Computed values

According to PBEsol+D3, orthorhombic Ge₂CSe₆ (C222) has a V/N of 30 Å3/atom. At the PBE+U level, monoclinic Ca₂CoVO₆ (Cm) shows a V/N of 12 Å3/atom. At the r²SCAN+D3(BJ) level, orthorhombic Ta₃Hf₄TiSi₈ (Pmm2) shows a V/N of 16 Å3/atom. At the rigid-ion Morse (force field) level, GeSi2O6 (C222) (+0.8% biaxial strain in the (010) plane) shows a V/N of 15 Å3/atom. At the PET-OMat-S (machine-learned potential) level, trigonal Ba₂ZrTiS₆ (P3̄m1) (-1.2% (112̄0) biaxial strain) shows a V/N of 25 Å3/atom. At the MS2 level, YInAlN3 (C2/m) shows a V/N of 12 Å3/atom. At the GFN1-xTB (tight binding) level, rhombohedral molybdenum(IV) sulfide (-1.5% (0001) biaxial strain) (remark: doubtful: it relaxed to a cell whose proportions differ from the given one's by over 8%) shows a V/N of 17 Å3/atom. As measured, unstrained MoS2 (R3m) has a volume of 17.61 Å³/atom (diffraction). At the DFT (PBE) level, rhombohedral ordered Al₀.₅In₀.₅N (R3m) (+2% (0001) biaxial strain) shows a V/N of 14 Å3/atom. At the SevenNet-l3i5 (machine-learned potential) level, HfZrSi2O8 (I-4m2) shows a V/N of 11 Å3/atom. At the revPBE level, orthorhombic ordered Zr₀.₅Ti₀.₅Si₂ (Amm2) shows a V/N of 16 Å3/atom. At the DFT (PBE) level, hexagonal Cu₄InBi (P6̄m2) shows a V/N of 17 Å3/atom. At the PET-OMat-S (machine-learned potential) level, trigonal Cu₂CdSnO₄ (P3̄m1) (under 8 GPa pressure) shows a V/N of 14 Å3/atom.